Computed values

ordered CaCuP0.5As0.5 (P-6m2) | r²SCAN | E_onset (α = 10 μm⁻¹) 1.882 eV | reflectivity R(λ = 589 nm) 48.33 % | refractive index n (λ = 589 nm) 5.054 | optical extinction coefficient at a wavelength of 589 nm 1.574 | refractive index n (λ = 193 nm) 2.004 | optical extinction coefficient at a wavelength of 193 nm 1.640
sodium octafluorotantalate (C2/c), at a pressure of 8 GPa | PET-OMat-S+D3(BJ) (machine-learned potential) | average volume per atom 11.0 Å3/atom [observed: Na3TaF8 (C2/c) at ambient pressure: volume 12.28 Å³/atom (153 K, diffraction)]
NbVPt14 (Imm2) | SevenNet-0 (machine-learned potential) | B0 251 GPa
carbonyl sulphide (R3m), at a pressure of 3 GPa | PET-OMat-S+D3(BJ) (machine-learned potential) | wavenumber of the lowest-lying optical phonon at the Brillouin zone centre (negative if imaginary) 156.5 cm^-1